First-principles data

formula	symmetry	system	method	remark	result	measured
X2-Sc2SiO5	-	(001) biaxial strain, ε = +1.5%	PBEsol	-	energy relative to the unstrained cell 3.795 meV/atom; mean in-plane stress, positive in tension 3.394 GPa	-
ordered Ba0.5Sr1.5LaO3	C2, monoclinic	-	PBEsol	-	density of states within about 0.4 eV of the Fermi level 0.258 states/eV per atom	-
C2H6N4Se2	P21/c	+1.5% biaxial strain in the (001) plane	r2SCAN	-	calculated smallest direct gap 1.464 eV	-
Hf2TiCrN4	Pmm2	+1.6% biaxial strain in the (100) plane	PBEsol	-	volume 10.5 Å³ per atom	-
CsAg2CdF5	Immm, orthorhombic	-	LDA	-	electron effective mass 0.39 electron masses	-
Ba2ScMoO6	Fm-3m, cubic	-	r2SCAN	doubtful: it includes the strain energy of another functional's geometry	formation energy -3.14 eV per atom	-
cubic Laves phase ZrZn2	-	-	PBEsol	-	volume 16.1 Å³ per atom	volume 16.86 Å³/atom (diffraction)
PtCuGaAl	F-43m, cubic	-	HSEsol+SOC	-	lowest optical phonon at the zone centre (negative if imaginary) 96.15 cm⁻¹	-
B4NP2As	P3m1, trigonal	-	PET-MAD-S 1.6 (machine-learned potential)	without LO-TO splitting	highest zone-center phonon 948 cm⁻¹	-
La3AsS3	P2_1/m, monoclinic	under uniaxial strain of -1.6% in the [001] direction	PBEsol	-	volume 27.8 Å³ per atom	-
Ta4CrW3N4	I4mm, tetragonal	(001) in-plane biaxial strain of +3%, no out-of-plane cell relaxation	PBEsol	-	calculated band gap 0.00 eV	-
Tl2MnSiTe4	I-42m	-	GAM	-	magnetic moment 0.00 μB per atom	-
Ti3NbW2Ag2	Pmm2	at 3 GPa	PBEsol	-	volume 16.1 Å³ per atom	-
BaPb2GaO4F	I4/mcm, tetragonal	-	HSE06	-	density 8.310 g/cm³; mean distance to the nearest neighbour 2.193 Å; lattice constant a 6.997 Å; lattice constant c 11.50 Å; mean distance from the Pb site to its 8 nearest neighbours 2.666 Å	-
Mn2IrCo2PdAl2	Imma, orthorhombic	-	SevenNet-l3i5 (machine-learned potential)	-	shear modulus (Hill average) 50.68 GPa; Young's modulus (Hill average) 138.5 GPa; highest zone-centre vibration of the computed cell 326.9 cm⁻¹; energy relative to the P-4m2 order 68.35 meV/atom; Poisson's ratio (Hill average) 0.366; longitudinal speed of sound in a polycrystal 5.133 km/s	-
IrCuAl2	Cmme, orthorhombic	under uniaxial strain of -2.4% in the [010] direction	WC	-	calculated band gap 0.00 eV	-
Bi3Se4	R-3m	+2% uniaxial strain along [0001], other dimensions held	LDA	-	density of states within about 0.2 eV of the Fermi level 0.375 states/eV per atom	-
W2Ru	P-3m1	-	r2SCAN+rVV10	-	density of states within about 0.2 eV of the Fermi level 0.993 states/eV per atom	-
V2NiRu7Si6	Fmm2, orthorhombic	-	r2SCAN	-	volume 12.5 Å³ per atom	-
Cu3VSSe3	R3m, rhombohedral	-	MS2	doubtful: it includes the strain energy of another functional's geometry	formation energy -0.46 eV per atom	-
As2S2Se	R3m, rhombohedral	(0001) biaxial strain, ε = +0.5%	rev-vdW-DF2	-	volume 21.4 Å³ per atom	-
Sc5Ag4Zn	P4/mmm, tetragonal	-4.5% strain along [110], no Poisson relaxation	PBEsol	doubtful	energy relative to the unstrained cell 19.08 meV/atom	-
CsNaMnCl4Br2	I-4m2, tetragonal	-	HSE06	-	magnetic moment 0.33 μB per atom	-
Ni9ZnGa2	P4/mmm	-	MS1	-	density of states within about 0.4 eV of the Fermi level 0.584 states/eV per atom; spin polarisation near the Fermi level -45.59 %; largest spin moment on one atom 0.479 μB	-
SOI2	P21/m	-	LDA	doubtful	volume 25.3 Å³ per atom	-
Sr2RuSe4	I4/mmm	-	OFR2	-	volume 25.7 Å³ per atom	-
Ir2ZnAl	Pm-3m	-	r2SCAN	-	density 14.68 g/cm³; mean distance to the nearest neighbour 2.584 Å; lattice constant a 5.998 Å	-
Mn5Sn6	Immm, orthorhombic	same cell size and shape as Mn5Ga6	r2SCAN	-	magnetic moment 1.04 μB per atom	-
Y3RhAgPdGa3	P-6, hexagonal	under uniaxial strain of +0.75% in the [11-20] direction	r2SCAN+D3(BJ)	-	density of states within about 0.2 eV of the Fermi level 0.739 states/eV per atom; energy relative to the unstrained cell 0.257 meV/atom; uniaxial stress, positive in tension 0.520 GPa	-
Co4Pd5PtNi2	P1, triclinic	P1 ordered phase, 35% dissimilar pairs	PBEsol	-	magnetic moment 0.89 μB per atom	-
In4Al3Sb2As5	R3m, rhombohedral	-	PET-MAD-S 1.6 (machine-learned potential)	-	lowest optical phonon at the zone centre (negative if imaginary) 25.75 cm⁻¹	-
CaCoGe	C2/m, monoclinic	P = 6 GPa	PET-OMAD-S (machine-learned potential)	-	volume 17.3 Å³ per atom	-